How well do first-principles methods describe tetragonal Na3SbS4 (P-421c)?

Volume: calculated: vdW-DF3-opt2 22.72 Å³/atom; LDA 21.35 Å³/atom; PBE 24.12 Å³/atom; BLYP 28.05 Å³/atom; PBE0 23.6 Å³/atom; optB88-vdW 23.16 Å³/atom; PBEsol 22.64 Å³/atom; AM05 23.6 Å³/atom; rVV10 23.28 Å³/atom; RPBE 26.09 Å³/atom; B3LYP 27.15 Å³/atom; HSE06 23.66 Å³/atom; revPBE 25.75 Å³/atom; r2SCAN 23.33 Å³/atom | experiment: 23.39 Å³/atom (diffraction)
Lattice constant a: calculated: r2SCAN 7.133 Å; vdW-DF2 7.283 Å; r2SCAN+rVV10 7.068 Å; PBE0 7.172 Å; OFR2 7.053 Å; rev-vdW-DF2 7.119 Å; vdW-DF-cx 7.121 Å; r2SCAN0 7.119 Å; LDA 6.95 Å; PBE+D3 7.033 Å; PBEsol 7.089 Å; HSE06 7.173 Å; rVV10 7.143 Å; PBE 7.213 Å | experiment: 7.165 Å (diffraction); 7.167 Å (298 K, powder XRD); 7.16 Å (tetragonal, powder, structural analysis from earlier work)
Lattice constant c: calculated: r2SCAN 7.34 Å; LAK 7.437 Å; HSE06 7.357 Å; r2SCAN+rVV10 7.271 Å; PBE 7.375 Å; PBE0 7.34 Å; OFR2 7.213 Å; PBEsol 7.208 Å; rev-vdW-DF2 7.274 Å; r2SCAN+D4 7.292 Å; SCAN 7.303 Å; vdW-DF2 7.551 Å; LDA 7.073 Å; r2SCAN-L 7.291 Å | experiment: 7.291 Å (tetragonal, powder, structural analysis from earlier work); 7.277 Å (tetragonal); 7.299 Å (298 K, powder XRD); 7.29 Å (diffraction)